- ScZr5 in P-62m: TM volume 23.2 Å³ per atom
- La5YAu4In2 in I4mm: r2SCAN computed band gap 0.00 eV
- Ti3NiRh2 in P4/mmm: LDA formation energy -0.63 eV per atom
- CdPbGeO4 in Pmc21, (100) plane strained biaxially by -0.8%: r2SCAN density of states within about 0.4 eV of the Fermi level 0.096 states/eV per atom, energy relative to the unstrained cell 0.731 meV/atom, mean in-plane stress, positive in tension -1.020 GPa
- Cu3AsS4 in P-43m: HISS volume 18.2 Å³ per atom [experiment: Cu3AsS4 (Pmn21): volume 18.27 Å³/atom (diffraction)]
- W2Ru3Pt3 in P-6m2: MS2 formation energy -0.20 eV per atom
- Ga2SiTe in I-42d, uniaxial [001] strain of +2%, laterally clamped: r2SCAN (remark: doubtful) mean electronic relative permittivity 12.47, long-wavelength refractive index (mean over directions) 3.531
- ScGaTe3 in Cmc21: HSE06+D3(BJ) formation energy -0.91 eV per atom
- Zr5Mo in C2/m: r2SCAN density of states within about 0.2 eV of the Fermi level 1.221 states/eV per atom
- MgZn3O4 in P-43m, -4.5% uniaxial strain along [001]: WC energy relative to the unstrained cell 2.870 meV/atom, uniaxial stress, positive in tension -1.243 GPa
- Pb4CdS5 in R-3m: PBEsol lowest optical phonon at the zone centre (negative if imaginary) 35.09 cm⁻¹
- IrPb in P63/mmc: HSE06 density of states within about 0.4 eV of the Fermi level 0.357 states/eV per atom, highest zone-centre vibration of the computed cell 164.5 cm⁻¹
- Sn3CuO4 in Amm2: r2SCAN+rVV10 density of states within about 0.2 eV of the Fermi level 0.234 states/eV per atom
- SrRh2B2N in I4/mmm, external pressure of 2.5 GPa: PBEsol (remark: without LO-TO splitting) highest zone-center phonon frequency 1208 cm⁻¹
- W3Rh2Pt in P4/mmm: SevenNet-0 (machine-learned potential) elastic constant C44 79.10 GPa, Poisson's ratio (Hill average) 0.427, longitudinal speed of sound in a polycrystal 5.047 km/s, transverse speed of sound in a polycrystal 1.798 km/s, elastic Debye temperature 245.2 K
- BaCa2S3 in Immm: PBEsol static dielectric constant 16.3